DFT (r2SCAN) predicts that Pd5InSi (P4/mmm) has a V/N of 15.7 Å3/atom.
DFT (r2SCAN) gives Rb2MgH4 (Pnma, orthorhombic) a V/N of 20.4 Å3/atom.
DFT (r2SCAN) predicts that Pd4Pt5Al4 (I4/m) has a V/N of 14.6 Å3/atom.
DFT (r2SCAN) gives Ti2NbSn (Fm-3m, cubic) a V/N of 17.8 Å3/atom.
DFT (r2SCAN) predicts that Mn3GeC (Pm-3m, cubic) has a V/N of 12.8 Å3/atom. Measurements on Mn3GeC (I4/mcm) find a volume of 11.68 Å³/atom (diffraction).
r²SCAN+rVV10 predicts that merenskyite (PdTe2) has a V/N of 24.5 Å3/atom. When it is measured, the volume is 23.90 Å³/atom (113 K, diffraction).
r²SCAN+U gives trilayer nickelate La4Ni3O8 a V/N of 13.9 Å3/atom. When it is measured, the volume is 13.72 Å³/atom (diffraction).
DFT (r2SCAN) predicts that TiTaOs2 (Fm-3m) has a V/N of 15.3 Å3/atom.
hybrid DFT (HSE06) gives CaLa17Sc6O36 (P1, triclinic) a V/N of 16.4 Å3/atom.
DFT (r2SCAN) predicts that Bi3AsSe3 (P21/m, monoclinic) has a V/N of 30.9 Å3/atom.
DFT (r2SCAN) predicts that Tb2RuAl4Si2 (I4/mmm, tetragonal) has a V/N of 18.8 Å3/atom.
hybrid DFT (HSE06) gives MgZnS2 (Pna21) a V/N of 21.3 Å3/atom.
DFT-PBEsol gives Y5Sb3 (P63/mcm, hexagonal) a V/N of 26.6 Å3/atom.
r²SCAN+rVV10 predicts that CuMgInTe3 (C2221) has a V/N of 31.0 Å3/atom.
r²SCAN+rVV10 predicts that Cu3ScSe3 (R-3, rhombohedral) has a V/N of 18.2 Å3/atom.
DFT (r2SCAN) gives Hf7TiO16 (P2, monoclinic) a V/N of 12.0 Å3/atom.